{"formula": "defect stannite zinc indium selenide", "xc": "PBE", "volume [Å³/atom]": 28, "experiment": "ZnIn2Se4 (I-4): volume = 26.60 Å³/atom (diffraction)"}
{"formula": "AgCu2Sn", "sg": "P-6m2", "case": "+0.8% isotropic strain within the (0001) plane", "xc": "PBEsol", "computed band gap [eV]": 0.0}
{"formula": "PbHgSTe", "sg": "P3m1", "xc": "PET-OMat-S (machine-learned potential)", "volume [Å³/atom]": 36}
{"formula": "Sb2Se3", "case": "sheet", "xc": "PET-OMAD-S (machine-learned potential)", "in-plane ⟨Y_2D⟩ [N/m]": 44.50}
{"formula": "NaScTi2O6", "sg": "I-42m", "xc": "PBE", "CBM effective mass [m_e]": 1.30}
{"formula": "Ta2WCN2", "sg": "P-6m2", "xc": "PBE", "DOS within ~0.2 eV of E_F [states/eV per atom]": 0.270}
{"formula": "MnN2O6", "sg": "Pa-3", "case": "+2% [111] uniaxial strain", "xc": "PBE", "net spin moment [μB/atom]": 0.6}
{"formula": "Ba2GdB16C2", "sg": "P4/mmm", "xc": "PBE+U", "volume [Å³/atom]": 10}